Compound; Space group; Case; experimental value; Method; Remark; Result
ordered Ga₀.₈₇₅Al₀.₁₂₅P; P-4m2; -; -; GFN1-xTB (tight binding); -; lowest optical phonon frequency at Γ (imaginary shown as negative) 49.67 1/cm
ordered Hf₀.₅Zr₀.₅S₂; -; two-dimensional crystal, under an in-plane biaxial strain of +2%; -; hybrid DFT (HSE06); -; theoretical min. direct gap 2.167 eV
cesium zirconium chloride CsZrCl₃; P6₃/mmc; -; -; PET-OMat-S (machine-learned potential); -; bulk elastic modulus 16 GPa
ordered Cd₀.₅Zn₀.₅F₂; I4₁/a; cell parameters taken from CaZnF₄; -; DFT (PBE); -; "average nearest-neighbor distance 2.029 angstrom; mean bond length between the Cd site and its 8 nearest neighbours 2.387 angstrom"
ordered Cd₀.₅Hg₀.₅Te; P3m1; -1% isotropic strain within the (0001) plane; -; DFT (LDA); -; average volume per atom 33.4 Å^3/atom
Au-In-Bi compound Au₄In₇Bi; Amm2; -; -; optB88-vdW; -; mean density of states in a window of roughly ±0.4 eV centred on EF 0.356 states/eV per atom
niobium silicide Nb₂Si; P-3m1; -; -; DFT (r2SCAN); doubtful: it includes the strain energy of another functional's geometry; ΔEf -0.09 eV per atom
PtPdSi; F-43m; -; -; DFT (r2SCAN); -; mean density of states in a window of roughly ±0.4 eV centred on EF 0.396 states/eV per atom
PtAgCu2; P2; -; -; DFT (PBEsol); -; "mass density 13.03 g/cm^3; average nearest-neighbor distance 2.640 angstrom; lattice parameter along the a axis 4.598 angstrom; b 5.386 angstrom; lattice constant c 4.672 angstrom; cell angle beta (conventional cell) 108.7 degrees"
lithium manganese nitride Li₂MnN₂; P-3m1; under uniaxial strain of +0.75% in the [1-100] direction; -; hybrid DFT (HSE06); -; largest on-site spin moment 3.155 μB
copper manganese oxide CuMnO₂; P-1; -; -; DFT (PBEsol); -; theoretical band gap 0.41 eV
willemite-II Si₃N₄; -; -; Si3N4 (P63/m): volume 10.39 Å³/atom (150 K, diffraction); PW91; -; average volume per atom 9.8 Å^3/atom
Ga₂SeTe₂; -; two-dimensional crystal; -; PET-OMat-S (machine-learned potential); -; lowest optical phonon frequency at Γ (imaginary shown as negative) -90.99 1/cm
calcium silver arsenide CaAgAs; P6₃/mmc; cell parameters taken from SrAgAs; unstrained CaAgAs (P-62m): Debye temperature 278 K (single crystal, calorimetric, low-temperature Cp/T fit with T^3 and T^5 terms); PBE+D3(BJ); -; "C44 16.14 GPa; VRH Poisson's ratio 0.259; polycrystalline longitudinal sound velocity 3.634 km s⁻¹; aggregate shear-wave velocity VS 2.071 km s⁻¹; Debye temperature from elastic constants 236.2 K"
cubic CdF₂; -; under uniaxial strain of -4.5% in the [110] direction; unstrained CdF2 (Fm-3m): electron mass 0.4 m_e; DFT (r2SCAN); -; me* 0.40 m0
ordered Zn₀.₅Cd₀.₅CO₃; R-3; -; -; DFT (r2SCAN); -; average volume per atom 10.4 Å^3/atom